Computed values

crystal  theory  cell volume per atom [Å3/atom]  experimental value
CsCl-type AgY  PET-OMATPES (a learned potential that was trained on r2SCAN), at its own relaxed structure and not DFT's  24  volume = 23.70 Å³/atom (diffraction)
skutterudite CoSb3  r2SCAN, at 300 K with vibrations  23  volume = 23.69 Å³/atom (diffraction)